Simulation summary

| Crystal | Symmetry | Case | experimental value | Method | Result |
|---|---|---|---|---|---|
| BaPd<sub>2</sub>In<sub>2</sub> | No. 129 | - | - | r²SCAN+rVV10 | magnetic moment per atom 0.00 μB per atom |
| CsCl-type TlCl | - | (100) surface plane | - | r²SCAN | ionisation energy 5.22 eV |
| Li<sub>2</sub>MgZrO<sub>4</sub> | No. 119 | - | - | HSE | computed E<sub>gap</sub> 4.71 eV |
| Ba2Bi2O2Te3 | C2/m | (20-1) surface | - | r²SCAN | ionisation energy 5.12 eV |
| Ni₃AgN | Pm3̄m | - | - | r²SCAN | shear modulus G 75 GPa; modulus of elasticity in tension 202 GPa |
| LaSnSbO₆ | P312 | - | - | r²SCAN | E<sub>form</sub> -2.35 eV per atom |
| Er<sub>3</sub>Ag<sub>2</sub>Ga<sub>9</sub> | No. 71 | (121) surface plane | - | r²SCAN | surface formation energy 1.01 J/m² |
| Ba2Bi | I4/mmm | - | - | r²SCAN+rVV10 | E<sub>form</sub> -1.01 eV per atom |
| SrCuN | No. 62 | - | volume = 17.92 Å³/atom (diffraction) | r²SCAN+rVV10 | volume 17.5 Å³ per atom |
| EuIr4In2Ge4 | I-42m | - | - | r²SCAN | volume 19.1 Å³ per atom |
| MgCoO2 | P21/m | - | - | r²SCAN+U | E<sub>form</sub> -2.14 eV per atom |
| K<sub>2</sub>Cu<sub>9</sub>CdV<sub>6</sub>O<sub>26</sub> | No. 6 | - | - | r²SCAN+U | crystal density 4.57 g/cm3; signed distance to the hull of all other phases (positive above) 6 meV per atom |
| Mg3BN3 | P63/mmc | - | - | r²SCAN, of the electrons alone, at long wavelengths | n<sub>max</sub> − n<sub>min</sub> 0.220; refractive index (RI) 1.959 |
| In5As3S3 | Cm | temperature: 300 | - | r²SCAN | lattice thermal conductivity along [001] at 300 K obtained by solving the BTE with r2SCAN force constants 7.28 W m⁻¹ K⁻¹ |
| CuZn2GaTe4 | I-42m | - | - | r²SCANh | computed E<sub>gap</sub> 1.74 eV |
| MnGaAl<sub>3</sub> | No. 74 | - | - | r²SCAN | highest magnetic moment on any atom 2.29 μ_B; magnetic polarization J 0.00 T; spin polarization ratio at the Fermi energy (absolute value) 0.00 %; magnetic energy difference ΔE = E<sub>other</sub> − E<sub>FM</sub> (lowest-energy other order) -52 meV per magnetic atom |
| MnZn2 | I41/amd | - | - | r²SCAN | crystal density 7.39 g/cm3; signed distance to the hull of all other phases (positive above) 20 meV per atom; E<sub>coh</sub> per atom 2.14 eV per atom; density of states at the Fermi energy 0.54 per eV per atom |
| Hg2In2Te | R-3m | (01-12) surface | - | r²SCAN+rVV10 | surface formation energy 0.49 J/m² |
| BiScS3 | Pnma | temperature: 300, mass of: Sc, mass: 114.8 | - | Boltzmann equation in r²SCAN+rVV10, with Sc's mass set to 114.8 | relative coherence contribution to the lattice thermal conductivity at 300 K (BTE, r2SCAN, one element's mass changed) 7.07 %; four-phonon contribution to the total scattering rate of heat-carrying phonons at 300 K with one element's mass modified (BTE, r2SCAN) 8.7 %; phonon MFP at 50% κ<sub>L</sub> accumulation at 300 K from the r2SCAN BTE with the atomic mass of one element modified 32.7 nm; lattice thermal conductivity along the a axis at 300 K from the Boltzmann transport equation in r2SCAN with the atomic mass of one element changed 1.51 W m⁻¹ K⁻¹; r2SCAN lattice thermal conductivity κ<sub>lat</sub> in the b direction at 300 K from the Boltzmann transport equation with one element's mass altered 4.06 W m⁻¹ K⁻¹; κ<sub>ph</sub> ∥ c (300 K, phonon BTE, DFT-r2SCAN, modified mass for one element) 1.15 W m⁻¹ K⁻¹ |
| α-Pt<sub>2</sub>Si | - | - | - | GGA-PBEsol | shear modulus G 75 GPa; modulus of elasticity in tension 203 GPa |
| Mg<sub>3</sub>In<sub>2</sub>S<sub>6</sub> | No. 12 | - | - | Slack's formula on r²SCAN's elastic constants | lattice thermal conductivity estimated with the Slack equation at 300 K 9.5 W m⁻¹ K⁻¹ |
| MnAl<sub>3</sub> | No. 194 | - | - | r²SCAN | highest magnetic moment on any atom 2.77 μ_B; magnetic polarization J 0.48 T; spin polarization ratio at the Fermi energy (absolute value) 23 %; magnetic energy difference ΔE = E<sub>other</sub> − E<sub>FM</sub> (lowest-energy other order) 4 meV per magnetic atom |
| GeS<sub>2</sub> | No. 137 | - | - | r²SCAN+D4 | lattice thermal conductivity along the most conductive direction at 300 K (dispersion-corrected r2SCAN) 38.9 W m⁻¹ K⁻¹ |
| AlSiCN | No. 156 | - | - | DD-RSH-CAM | computed lowest direct band-to-band transition energy minus band gap in DD-RSH-CAM 0.84 eV |